Computed values

KNaNiH6 (F-43m, cubic) | DFT-PBE | formation enthalpy: -0.17 eV per atom
EuBrCl (Pnma, orthorhombic) | DFT-r2SCAN | maximum on-site magnetic moment: 6.89 μB | magnetization: 1.01 T | energetic preference for ferromagnetism over the lowest-lying alternative ordering: 1 meV per magnetic atom
Ca2TaN3 (Cc, monoclinic) | DFT-PBE | D_calc: 6.02 g/cm3 | energy relative to competing phases: 17 meV atom⁻¹ | cohesive energy per atom: 5.88 eV per atom
Ho2Ni2Al (Immm, orthorhombic) | DFT-r2SCAN | formation enthalpy: -0.56 eV per atom
LuOCl (R-3m, rhombohedral) | DD-r2SCANH with spin-orbit coupling | computed band gap Eg: 7.42 eV
Pb3O2Te (P21/m) | DFT-PBE | volume: 26.8 Å3/atom
CaO2H2 (P21/c, monoclinic) | DFT-PBE | net spin moment: 0.00 μ_B/atom
EuIrSn2 (Cmcm, orthorhombic) | DFT-r2SCAN | D_calc: 10.43 g/cm3 | energy relative to competing phases: -40 meV atom⁻¹ | cohesive energy per atom: 4.61 eV per atom | DOS(EF): 0.54 per eV per atom
Li2SiN2 (I-42d, tetragonal) | DFT-r2SCAN | D_calc: 2.53 g/cm3 | cohesive energy per atom: 4.60 eV per atom
EuOI (P4/nmm, tetragonal) | DFT-r2SCAN | volume: 25.8 Å3/atom [lab value: volume = 24.41 Å³/atom (diffraction)]
VBO3 (C2/c, monoclinic) | DFT-PBE | computed band gap Eg: 0.00 eV
KLa(CO3)2 (R-3, rhombohedral) | r2SCAN+rVV10 | B0: 42 GPa